Cu (R-3m, No. 166) | PBEsol | DOS near E_F (about ±0.2 eV) 0.300 states/eV per atom | average v_F 10.24 10⁵ m/s
wurtzite CdTe | GLLB-SC | calculated bandgap 1.50 eV [measured: CdTe (P63mc): band gap 1.47 eV (film, UV-Vis absorption)]
NbTiSr2O6 (I4/m, No. 87) | MACE-MPA-0 (machine-learned potential) | min. optical phonon freq. at Γ (imag. as negative) -28.36 cm^-1
AgBa2Sb (Fm-3m, No. 225) | PBE (remark: doubtful: the gap is so narrow that the bands may be inverted) | hole conductivity effective mass (directional harmonic mean) 0.221 m0
VAuOSe (Pmm2, No. 25) | LDA | magnetic moment 0.00 μ_B/atom
zinc-blende SiGe (F-43m) | Tersoff (force field) | energy relative to the Cm phase 1.49 meV/atom
Ga2YN3 (Cmcm, No. 63) | PBEsol | volume 11.5 Å³/atom
SnRuBa2O6 (P4/mmm, No. 123) | r2SCAN | volume 13.6 Å³/atom
MgZn2O3 (Imm2), +1% biaxial strain in the (001) plane | rigid-ion Morse (force field) | E_strained − E_unstrained 0.510 meV/atom | average of the two in-plane principal stresses (tension taken as positive) 0.662 GPa
TiSi2O6 (C2, No. 5), (100) plane strained biaxially by +2%, remaining dimensions unchanged | PBE (remark: doubtful) | electron effective mass m* 6.75 m0
AsAlN2 (P3m1), on the lattice of InAlN2 | AM05 | DOS near E_F (about ±0.2 eV) 0.187 states/eV per atom
Al3N2As (P3m1) | PBEsol | second-order elastic constant C33 267.1 GPa | second-order elastic constant C44 22.97 GPa
B2NAs (P-4m2), +0.5% biaxial strain in the (110) plane | GFN1-xTB (tight binding) | E_strained − E_unstrained 0.655 meV/atom | average of the two in-plane principal stresses (tension taken as positive) 2.176 GPa
AlInSb2 (P-4m2, No. 115), +1.6% [001] uniaxial strain | PBE+D4 | hole conductivity effective mass (directional harmonic mean) 0.079 m0 | E_strained − E_unstrained 1.108 meV/atom | stress along the uniaxial loading direction (positive for tension) 0.712 GPa
SnMoS2Se2, sheet | optB86b-vdW | electron work function 5.88 eV
CoNi3Si8 (Pm-3m) | LAK (remark: doubtful) | DOS near E_F (about ±0.4 eV) 0.133 states/eV per atom
NbLuO4 (P-4m2, No. 115), P = 20 GPa | PBEsol (remark: doubtful) | lattice parameter c 5.029 Å
TaZrBa2O6 (P4/mmm, No. 123) | r2SCAN | formation energy from the elements -3.40 eV per atom
AlScO3 (R3c, No. 161), -3.6% [0001] uniaxial strain | PBEsol | ε(0) 15.8
In2Cu3ScO6 (C2/m, No. 12) | PBEsol | lattice parameter a 17.06 Å | lattice constant b 3.275 Å | lattice parameter c 6.031 Å | crystallographic density D_x 5.815 g/cm^3 | average nearest-neighbor distance 1.905 Å | angle between the a and c axes of the conventional cell 108.0 °
SnZrSe4, 2D sheet, +1.5% in-plane biaxial strain | r2SCAN | ionization potential 6.31 eV
WZrO5 (Pmn21, No. 31) | PBEsol (remark: doubtful) | calculated bandgap 1.03 eV
In3NAs2 (I-4m2, No. 119) | PBE+D3(BJ) | bulk modulus 68 GPa
Ga3InTe2Se2 (P3m1, No. 156), P = 2 GPa | HSE06 | calculated bandgap 0.63 eV